Computed values

formula & space group & system & method & remark & result & observed \\
\hline
PbTl2Rb2O6 & #12 & (131) facet & r²SCAN & - & energy change upon H2O adsorption on a metal or metalloid ion -0.80 eV; energy change upon CO adsorption on a metal or metalloid ion -0.18 eV; CO adsorption energy minus H2O adsorption energy on a metal/metalloid cation 0.63 eV & - \\
BaSnP & P4/nmm & - & r2SCAN+rVV10 & - & theoretical density 4.94 g/cm³; E_compound − E_competing phases 26 meV/atom; E_coh 3.96 eV per atom; density of states at the Fermi energy 0.34 per eV per atom & - \\
BaCaAlF7 & P2/c & - & r²SCAN & - & G-modulus 30 GPa; elastic modulus 80 GPa & - \\
Sc2LiO & #166 & (10-17) facet & r²SCAN & - & vacuum work function 3.0 eV & - \\
W23NiN48 & #5 & - & r²SCAN & - & magnetization M 0.0 μ_B/atom & - \\
Co19Si8B4 & #5 & - & r²SCAN & - & magnetization M 0.5 μ_B/atom & - \\
MoHoO4Br & #12 & (001) facet & band alignment in G0W0 (on r2SCAN's bands) & 4f levels left out & G₀W₀ ionisation potential (IP) 8.68 eV & - \\
PdAl35N36 & P3m1 & - & r²SCAN & - & mean atomic volume 11 Å³ per atom & - \\
Zn3BeS4 & I-42m & - & HSE & - & calculated Eg (direct) 4.05 eV & - \\
ZnSrGe2 & #11 & - & r2SCAN+rVV10 & - & mean atomic volume 22 Å³ per atom & - \\
Al2Ca3Ge3 & #62 & (201) facet & r²SCAN & - & vacuum work function 2.9 eV & - \\
Ca2MgZn2 & Immm & - & r²SCAN & - & magnetization M 0.0 μ_B/atom & - \\
Pb4Hg & #166 & (0001) facet & RPBE & relaxed again to a volume 8% larger than its try's & RPBE-calculated hydrogen adsorption energy ΔE_H* 0.92 eV & - \\
Ti4BN2 & #63 & single tungsten impurity atom & r²SCAN & - & solution enthalpy ΔH_sol of tungsten 0.58 eV; tungsten solution energy E_sol at saturation 0.60 eV; ΔV per W atom -1.0 Å³ & - \\
Ir3Ti2La & #191 & - & r²SCAN & - & magnetization M 0.0 μ_B/atom & - \\
hexagonal lanthanum oxysulfide & - & - & r²SCAN & - & mean atomic volume 20 Å³ per atom & volume = 19.70 Å³/atom (diffraction) \\